Calculated properties

YTiCdSi2 in P3m1
functional: r2SCAN meta-GGA
remark: doubtful: it includes the strain energy of another functional's geometry
mixing energy relative to YTi$_2$Si$_2$ and YCd$_2$Si$_2$ in the P$\bar{3}$m1 structure: -18.93 meV atom⁻¹

PbSnO2 in P4mm, sheet, 1 layer
functional: DFT-LDA
remark: doubtful
ionization potential (IP): 5.86 eV

Cl$_6$Cs$_2$W, (110)-oriented film, thickness of about 7 Å, with substitution of the outermost Cl by F
functional: HSE06 hybrid DFT
computed minimum vertical band gap: 0.834 eV

rocksalt NSc in Fm$\bar{3}$m, (110) face, 16.0-Å-thick slab
functional: r2SCAN+rVV10
computed minimum vertical band gap: 0.817 eV
expt.: bulk NSc (rock-salt, Fm-3m): smallest direct gap 2.1 eV

CInScTa in P$\bar{6}$m2
functional: PET-OMAD-S (machine-learned potential)
bulk modulus B$_0$: 120 GPa

Na2CuInP2 in P-4m2, (001) surface, 21.3 Å film
functional: DFT-LDA
remark: doubtful: it includes the strain energy of another functional's geometry
surface energy per unit area: 0.33 J/m2

ordered Cd$_{0.5}$Hg$_{0.5}$Se in P3m1, (11$\bar{2}$0) face, 6.6-Å-thick slab
functional: GGA-PBE
ionization potential (IP): 5.70 eV

GeO$_4$Ti in Cmmm
functional: r2SCAN meta-GGA
volume per atom: 9.9 Å³/atom

CsLaCdN2 in Cmc21
functional: PET-MAD-S 1.6 (machine-learned potential)
volume per atom: 21.3 Å³/atom

Al$_3$CuPt in P3m1, (11$\bar{2}$0) face, 6.4-Å-thick slab
functional: GGA-PBE
electronic DOS in a window of about ±0.2 eV centered on the Fermi energy: 0.342 states/eV per atom

Al$_4$GaInP$_6$ in C222
functional: r2SCAN meta-GGA
remark: doubtful
conduction-band effective mass: 0.36 mₑ

cubic PdSe$_2$, (111) face, 3.7-Å-thick slab
functional: GGA-PBE
electron work function: 5.07 eV
expt.: PdSe2 (puckered pentagonal layered, Pbca): work function 4.88 eV (film, 20 layers, Kelvin probe force microscopy)

CdKSb in P4/nmm, $\mathrm{Ge_{Sb}}$, 1 in every 8 substituted
functional: r2SCAN meta-GGA
a-axis lattice constant: 4.768 Å
lattice constant c: 8.347 Å
doped-site bond distance d$_{avg}$, averaged over the 4 nearest neighbours: 2.808 Å
lattice volume change on a per-atom basis: -1.682 %

O$_5$TaV in Pmn2$_1$, (100) face, 3.8-Å-thick slab
functional: GGA-PBEsol
remark: doubtful: it includes the strain energy of another functional's geometry
surface energy per unit area: 0.58 J/m2

bcc Mo, (110) face, 4.4-Å-thick slab
functional: r2SCAN meta-GGA
electron work function: 4.40 eV
expt.: work function 4.95 eV ((110) face)

Li2CuO2 in Immm
functional: SCAN
computed band-gap energy: 0.00 eV